DFT results

Calculations on LuN (Fm-3m) with LDA yield a density of states within about 0.2 eV of the Fermi energy of 0.051 states/eV per atom.
Calculations on Sc3Al2N5 (Immm) (+1% biaxial strain in the (001) plane) with PBEsol yield a theoretical minimum vertical band gap of 1.012 eV.
Calculations on Pt2Ni2GeSi3 (#6) with PBE yield a density of states within about 0.2 eV of the Fermi energy of 0.275 states/eV per atom.
Calculations on SbFeNi2O6 (#146) ((0001) in-plane biaxial strain of -2%) with PET-OMat-S (machine-learned potential) yield a strain energy per atom of 9.185 meV per atom and a mean biaxial stress (tension positive) of -6.896 GPa.
Calculations on hübnerite (manganese tungstate) (FM) with PBE0 yield a largest on-site spin moment of 4.527 μB. Experiment gives MnWO4 (wolframite, monoclinic P2/c) an ordered moment of 4.5 μB (for Mn, 9 K, neutron diffraction).
With LDA (VWN), we obtain for AuCuSn2 (#164) (+1.5% [0001] uniaxial strain) a density of states within about 0.2 eV of the Fermi energy of 0.329 states/eV per atom and a mean Fermi velocity ⟨vF⟩ of 11.15 10⁵ m/s.
With PBE, we obtain for InAlP2 (#115) (+2% [001] uniaxial strain) a theoretical band gap of 1.56 eV. As measured, Al0.5In0.5P (alloy, F-43m) has a smallest direct gap of 2.61 eV (film, 6e+17 carriers per cm³, p-type cladding layer in laser structure, photoreflectance).
Calculations on GdGaAl2O6 (#8) with MACE-MPA-0 (machine-learned potential) yield a formation enthalpy of -2.88 eV/atom.
With PBE, we obtain for NaGdO2 (#141) a total magnetic moment per atom of 1.75 μB/atom.
With optB88-vdW, we obtain for CdHgSe2 (#156) (+1.2% [1-100] uniaxial strain) a lowest zone-center optical phonon frequency (negative if imaginary) of 26.78 1/cm.
Calculations on SnSSe (#160) with rev-vdW-DF2 yield an average volume per atom of 26.1 Å³/atom.
With PET-OMat-S+D3(BJ) (machine-learned potential), we obtain for In5GaP6 (#156) a lowest zone-center optical phonon frequency (negative if imaginary) of 33.29 1/cm.